B3N3H6 (P43212): calculated and measured properties

### Density
| source | value | notes |
|---|---|---|
| r2SCAN+rVV10 | 1.23 g/cm³ | calculated |
| r2SCAN+D3(BJ) | 1.218 g/cm³ | calculated |
| expt. | 1.115 g/cm³ | tetragonal, 115 K, calculated from lattice parameters |

### Volume
| source | value | notes |
|---|---|---|
| PET-MAD-S 1.6+D3(BJ) (machine-learned potential) | 9.418 Å³/atom | calculated |
| r2SCAN+D3(BJ) | 9.148 Å³/atom | calculated |
| r2SCAN+rVV10 | 9.05 Å³/atom | calculated |
| rVV10 | 9.174 Å³/atom | calculated |
| HSE06+D3(BJ) | 9.449 Å³/atom | calculated |
| r2SCAN+D4 | 9.25 Å³/atom | calculated |
| expt. | 10.14 Å³/atom | diffraction |

### Lattice constant c
| source | value | notes |
|---|---|---|
| r2SCAN+D3(BJ) | 15.93 Å | calculated |
| expt. | 16.279 Å | tetragonal, 115 K |
| expt. | 16.315 Å | tetragonal, 160 K |
| expt. | 16.315 Å | diffraction |

### Highest zone-center phonon (calculated without LO-TO splitting)
| source | value | notes |
|---|---|---|
| rVV10 | 3476 cm⁻¹ | calculated |
| PET-MAD-S 1.6+D3(BJ) (machine-learned potential) | 3560 cm⁻¹ | calculated |
| r2SCAN+D3(BJ) | 3601 cm⁻¹ | calculated |
| HSE06+D3(BJ) | 3649 cm⁻¹ | calculated |
| expt. | 3442 cm⁻¹ | 105 K, ATR infrared spectroscopy |

### Lattice constant a
| source | value | notes |
|---|---|---|
| r2SCAN+D3(BJ) | 5.25 Å | calculated |
| expt. | 5.463 Å | tetragonal, 160 K |
| expt. | 5.428 Å | tetragonal, 115 K |
| expt. | 5.463 Å | diffraction |